Computed values

Formula, Symmetry, System, Theory, V/N [Å^3/atom], experiment
In2Se, "Pnnm, #58", -, SevenNet-0 (machine-learned potential), 30, -
Pb3SeTe2, "I4/mmm, #139", -, DFT (r2SCAN), 33, -
InPtAu6, "I4/mmm, #139", -, MS0, 17, -
Nd2CuO4, "I4/mmm, #139", -, DFT (r2SCAN), 13, "volume = 13.57 Å³/atom (293 K, diffraction)"
Zr2Sn2S5Se3, "P3m1, #156", at 2 GPa, rev-vdW-DF2, 23, -
HfTa3Nb4, P4/mmm, -, PET-OMat-S (machine-learned potential), 19, -
D022 NbPd3, I4/mmm, at 8 GPa, DFT (r2SCAN), 15, NbPd3 (I4/mmm) at ambient pressure: volume = 15.01 Å³/atom (diffraction)
W3Pd2, "I4/mmm, #139", -, PBEsol+SOC, 15, -
Nb3B4, "Immm, #71", +0.8% biaxial strain in the (010) plane, DFT (PBEsol), 10, unstrained Nb3B4 (Immm): volume = 10.97 Å³/atom (diffraction)
Mg6SnAl, "P4/mmm, #123", -, LAK, 21, -
Hf5ZrAlAs2, Amm2, -, DFT (r2SCAN), 20, -
Ni3Cu3Ga2, "Pmmm, #47", -1.5% biaxial strain in the (010) plane, DFT (r2SCAN), 11, -
Ti2CoPtSi2, "R3m, #160", -, OFR2, 16, -
Cu2CdGeTe4, I-42m, -1% uniaxial strain along [001], GAM, 32, -
AlLu2TaO7, "Cmcm, #63", -, DFT (r2SCAN), 12, -
C6H8P2O4S, "P2_1/m, #11", -, r2SCAN+D3(BJ), 13, -
V2Pd, Cmmm, -, DFT (PBEsol), 13, -
Ba4CaO5, "I4/m, #87", -, DFT (r2SCAN), 20, -
alpha-N, "Pa-3, #205", -, vdW-DF, 20, -
Co6Zn2CdSi3, "Cmmm, #65", -, PET-OMat-S (machine-learned potential), 12, -
TiMn4Mo5, "P4/mmm, #123", -, PET-OMat-S (machine-learned potential), 14, -
Ca2AgAuAs2, "P-6m2, #187", -, MACE-MPA-0 (machine-learned potential), 23, -
CuSc4AlTe8, "P-42m, #111", -, PET-OMat-S (machine-learned potential), 36, -
Hf4BO3, "Pm-3m, #221", -, revTPSS, 12, -
InGa3N4, "R3m, #160", -, DFT (r2SCAN), 12, -
TiTaNb, "P3m1, #156", -, MS1, 18, -
Cu2In3Sn, "Cmmm, #65", -, hybrid DFT (HSE06), 21, -
PtCu6, "Fmmm, #69", -, EAM (force field), 13, -
Ag4AlGaB2S8, "C2, #5", -, MACE-MPA-0 (machine-learned potential), 19, -
K2InBr4Cl, "I4mm, #107", -, DFT (r2SCAN), 36, -
Fe7Ge, "Fm-3m, #225", -, SevenNet-l3i5 (machine-learned potential), 12, -
Ce3Ni2B2N3, I4/mmm, -0.5% biaxial strain in the (001) plane, DFT (PBEsol), 12, unstrained Ce3Ni2B2N3 (I4/mmm): volume = 13.01 Å³/atom (diffraction)